Simulation summary

Task: estimate the DFT (LDA) result for cubic ordered MgS₀.₂₅Se₀.₇₅ [Pm3̄m, #221] (at 3 GPa).
Answer: volume 18 Å^3/atom

Task: estimate the vdW-DF-cx result for SnSi4 [Imm2].
Answer: computed bandgap energy 0.2 eV

Q: What does r2SCAN+D3(BJ) give for Sb2O3 [P21/c] (-2.4% biaxial strain in the (010) plane) (remark: doubtful: it relaxed to a cell whose proportions differ from the given one's by over 8%; without LO-TO splitting)?
A: The highest-frequency Γ mode without LO–TO splitting is 700 cm^-1.
Experiment gives unstrained Sb2O3 (Pccn) a highest zone-centre phonon of 683.3 cm⁻¹ (powder, Raman).

Q: What does DFT (LDA) give for tetragonal AlBN₂ [P4̄m2, #115] (at 4 GPa)?
A: The computed bandgap energy is 2.6 eV.

Q: What does MS-B86bl give for W2IrCo [I4/mmm]?
A: The density of states within about 0.2 eV of the Fermi energy is 0.467 states/eV per atom and the mean Fermi velocity ⟨v_F⟩ is 6.761 10⁵ m/s.

Task: estimate the DFT (r2SCAN) result for trigonal MoCrSn₂S₈ [P3m1, #156] (remark: not the ground state).
Answer: density of states within about 0.4 eV of the Fermi energy 0.188 states/eV per atom, spin polarization near E_F 56.43 % and largest atomic spin magnetic moment 2.703 μ_B

Q: What does DFT (r2SCAN) give for tetragonal niobium arsenide [I4₁md, #109] (+1.8% shear strain between [100] and [001])?
A: The computed bandgap energy is 0.0 eV.
In experiments on unstrained NbAs (I41md), the band gap is 0 eV (metallic, no gap).

Task: estimate the DFT (r2SCAN) result for cubic InY₃N [Pm3̄m, #221] (+2.25% biaxial strain in the (001) plane, other dimensions held).
Answer: resistivity ρ at 300 K 28 μΩ-cm

Q: What does HSE06+D3 give for trigonal PtHfSSe₃ [P3m1, #156] (+4.5% biaxial strain in the (0001) plane, other dimensions held) (remark: without LO-TO splitting)?
A: The highest-frequency Γ mode without LO–TO splitting is 283 cm^-1.

Task: estimate the DD-RSH-CAM result for rhombohedral tricalcium silicate [R3m, #160] (-3.6% biaxial strain in the (10-10) plane, other dimensions held).
Answer: computed bandgap energy 6.8 eV

Q: What does PBEsol+U give for tetragonal InCuSr₂O₃Te [P4/nmm, #129]?
A: The computed E_g^dir is 0.335 eV.

Q: What does SevenNet-l3i5 (machine-learned potential) give for trigonal Al₆InAg₃ [P3̄m1, #164] (remark: doubtful: it relaxed to a cell whose proportions differ from the given one's by over 8%)?
A: The volume is 18 Å^3/atom.

Q: What does DFT (r2SCAN) give for K2NaVO8 [I-42m]?
A: The unit-cell edge length a is 6.608 Å, the unit-cell parameter c is 7.236 Å, the mass per unit volume is 2.944 g/cm3 and the mean nearest-neighbour distance is 1.772 Å.

Q: What does hybrid DFT (HSE06) give for rhombohedral BiCsSeTe [R3m, #160]?
A: The volume is 37 Å^3/atom.

Q: What does DFT (r2SCAN) give for tetragonal Al₄GaN₂P₃ [I4̄m2, #119] (-0.8% biaxial strain in the (001) plane)?
A: The unit-cell edge length a is 3.551 Å, the unit-cell parameter c is 24.83 Å, the mass per unit volume is 3.168 g/cm3, the mean nearest-neighbour distance is 2.116 Å, the minimum first-shell coordination distance d_min of Ga is 2.286 Å and the longest Ga bond length in the first coordination shell is 2.286 Å.

Q: What does DFT (LDA) give for cubic ZnCuYLa [F4̄3m, #216]?
A: The formation energy per atom is -0.2 eV atom⁻¹.